[DFT (PBEsol)] TiNb4Mo5 in P4/mmm, (101) surface, 12.5 Å film: calculated E_gap = 0.00 eV
[hybrid DFT (HSE06)] Cu2Sc2Sr3O5Se2 in I4/mmm, no. 139, neutral Cu-site vacancy (V_Cu), 28-atom supercell: calculated maximum gap around the Fermi energy = 2.993 eV, calculated HOMO-LUMO energy gap ΔE_HL = 0.000 eV; vs experiment: undoped Cu2Sc2Sr3O5Se2 (I4/mmm): band gap = 2.9 eV